First-principles data

Calculations on the (11-20) surface of P2-NaCoO2 (P63/mmc) (7.3 Å film) with PBE yield an electron work function of 2.91 eV. Measurements on NiSi (Pnma) find a work function of 4.84 eV (approximate value). With PBEsol, we obtain for a (100)-oriented surface of orthorhombic nickel monosilicide (NiSi) (Pmmn) (film 8.9 angstroms in thickness) an electron work function of 4.84 eV. With PBE, we obtain for a (001)-oriented surface of orthorhombic MoPt2 (Immm) (film 12.5 angstroms in thickness) an electron work function of 5.42 eV. With LDA, we obtain for the (001) surface of Ni3Zn2Sn2 (C2/m) (4.7 Å film) an electron work function of 3.91 eV. With PBE, we obtain for the (11-20) surface of Si3C (P3m1) (5.1 Å film) an electron work function of 5.15 eV. With PBE, we obtain for a (110)-oriented surface of fluorite-type lutetium dihydride (film 5.3 angstroms in thickness) an electron work function of 2.12 eV. With PBEsol, we obtain for the (100) surface of WOS (Cmmm) (6.9 Å film) an electron work function of 5.06 eV. In the lab, PdSe2 (puckered pentagonal layered, Pbca) shows a work function of 4.88 eV (film, 20 layers, Kelvin probe force microscopy). With LDA, we obtain for a (100)-oriented surface of pyrite-type palladium diselenide (film 9.3 angstroms in thickness) an electron work function of 5.02 eV. With PBEsol, we obtain for a (110)-oriented surface of CaF2-type PtGa2 (film 10.5 angstroms in thickness) an electron work function of 4.60 eV. With PBE+U, we obtain for a (010) film of CaSb2 (about 9 Å thick, with Eu for the outermost Ca) an electron work function of 3.66 eV. Calculations on a (001)-oriented surface of tetragonal In2Ga (I4/mmm) (film 18.9 angstroms in thickness) with PBE yield an electron work function of 3.95 eV. Calculations on a sheet of TaSnSe4 (P2/m) (1 layer) with LDA yield an electron work function of 5.54 eV. Calculations on the (010) surface of Ti2SiGe (C2/m) (5.5 Å film) with r²SCAN yield an electron work function of 4.11 eV. Experiment gives In (I4/mmm) a work function of 4 eV. Calculations on a (0001)-oriented surface of hexagonal indium (In) (P63/mmc) (film 13.8 angstroms in thickness) with PBEsol+D3(BJ) yield an electron work function of 3.95 eV. Measurements on CoSi2 (Fm-3m) find a work function of 4.4 eV. Calculations on a (111)-oriented surface of CaF2-type cobalt disilicide (film 15.5 angstroms in thickness) with r²SCAN yield an electron work function of 5.25 eV. Calculations on a (010)-oriented surface of orthorhombic WMoGeSi3 (Amm2) (film 6.8 angstroms in thickness) with PBEsol yield an electron work function of 4.38 eV.